First-principles data

Formula  Space group  System  expt.  Theory  Atomic volume [Å3/atom]
cubic CuAl  Pm-3m  -  CuAl (C2/m): volume = 14.03 Å³/atom (diffraction)  HSE06  13.3
cubic Nb3Ru  Fm-3m  -  -  LDA  16.0
orthorhombic B2NP  Pmc21  -  -  PET-OMat-S (machine-learned potential)  8.7
orthorhombic PtSbSe  Pmn21  -  -  PBEsol  22.1
Mg4NbO5  I4/m  -  -  SG4  9.8
tetragonal TiPd2Sn  I4/mmm  -  -  PBEsol  16.2
Al3Ga2NPAs3  Cm  -  -  PBEsol  19.4
Lu2CCl2  R-3m  at 1.5 GPa  -  r2SCAN+D3(BJ)  19.4
HfTi4S4Se6  P3m1  -3.6% uniaxial strain along [1-100]  -  HSE06+D3(BJ)  19.5
trigonal Hf2Ti2C  P-3m1  -  -  r²SCAN  17.1
ScPd2Ag  P4/mmm  -  -  r²SCAN  16.2
pyroxene-type BiGaO3  -  uniaxial strain ∥ [001]: -2.4%  -  r2SCAN+D4  13.6